[HSE06] hexagonal Ag6SnSb (P-6m2) (remark: doubtful: it includes the strain energy of another functional's geometry): energy of mixing from Ag3Sn and Ag3Sb in the P63/mmc structure = 7.974 meV/atom
[optB88-vdW] trigonal Pd2Si (P31m), W at the Si position (site 2 of 2), 1 out of 9: density of states within about 0.4 eV of the Fermi level = 0.250 states/eV per atom
[HSE12] scheelite-type ScVO4, In at the Sc position, 1 out of 4: theoretical widest gap near the Fermi level = 4.410 eV, theoretical gap between filled and empty levels = 4.410 eV [expt.: undoped ScVO4 (I41/amd): optical gap = 3.49 eV (77 K, lowest band of the luminescence excitation spectrum)]
[PBEsol] HfVSe3Te (Cm): density of states within about 0.2 eV of the Fermi level = 0.563 states/eV per atom, spin polarisation near the Fermi level = 73.42 %, largest spin moment on one atom = 1.734 μB
[HSEsol] rhombohedral Sc4Ni2ZnGa(10-10) surface (R-3m), 5.3 Å slab: work function = 3.50 eV
[r²SCAN] CaHfV2O8 (I-4m2), (100) surface, 7.0 Å film: surface energy = 0.52 J/m2
[HSE06] In3Ga3SSe5, Ge at the Ga position (next to 1 In, 2 S and 1 Se) in a sheet, 1 out of 9 (remark: doubtful: the k-mesh, or the interpolation on it, may be too coarse): work function = 5.00 eV
[optB88-vdW] orthorhombic TaW3S2Se6 (Pmm2), Br at the Se position (site 1 of 3), 1 out of 12: density of states within about 0.4 eV of the Fermi level = 0.258 states/eV per atom